compound & symmetry & case & theory & remark & result & measured \\
\hline
ordered PbGe$_{0.5}$Si$_{2.5}$ & #35 & - & PBE & - & unit cell dimension a 8.224 Å; unit-cell edge length b 8.268 Å; c-axis length 5.977 Å; ρ 5.127 g/cc; average nearest-neighbor distance 2.488 Å; minimum first-shell coordination distance d$_{min}$ of Ge 2.470 Å & - \\
SiWO$_4$ & #65 & keeping the SiGeO$_4$ lattice & PBEsol & without LO-TO splitting & top zone-centre optical mode 1031 cm-1 & - \\
ordered Ba$_{0.5}$Ca$_{0.5}$TiO$_3$ & #123 & at 8 gigapascals & PBEsol & - & theoretical bandgap 1.87 eV & - \\
sphalerite (ZnS) & - & ε_[110] = -1.6%, uniaxial & PBEsol & - & theoretical bandgap 1.83 eV & unstrained ZnS (zincblende, F-43m): band gap 3.85 eV (19 K, measured value quoted from literature) \\
purple gold (Al$_2$Au) & - & ε_[001] = -1.5%, uniaxial & PBE & - & cell volume per atom 18.5 Å³ per atom & unstrained Al2Au (Fm-3m): volume 18.00 Å³/atom (diffraction) \\
Mg$_6$N$_2$PSb & #123 & - & PET-OMat-S (machine-learned potential) & - & lowest optical phonon frequency at Γ (imaginary shown as negative) 122.7 cm-1 & - \\
HCoSe2 & Cmcm & at 10 GPa & LDA & - & N(E) within ~0.2 eV of E$_F$ 0.485 states/eV per atom & - \\
CrTlSiO$_4$ & #198 & - & r²SCAN & - & largest local magnetic moment (spin contribution) 2.750 μ_B & - \\
beta′-RuNb & - & - & PBEsol & - & unit cell dimension a 3.028 Å; c-axis length 3.367 Å; ρ 10.44 g/cc; average nearest-neighbor distance 2.724 Å; minimum nearest-neighbour distance for Ru 2.724 Å & a = 3.106 Å (β' martensite, tetragonal, intermediate-temperature phase) \\
AlGaBN$_3$ & #156 & - & PET-OMat-S (machine-learned potential) & - & cell volume per atom 9.5 Å³ per atom & - \\
Al$_2$B$_4$N$_5$Sb & #38 & - & rev-vdW-DF2 & - & N(E) within ~0.4 eV of E$_F$ 0.158 states/eV per atom & - \\
iridium platinum silicide (IrPtSi$_2$) & #31 & ε_[100] = +1%, uniaxial & r²SCAN & - & cell volume per atom 14.7 Å³ per atom & - \\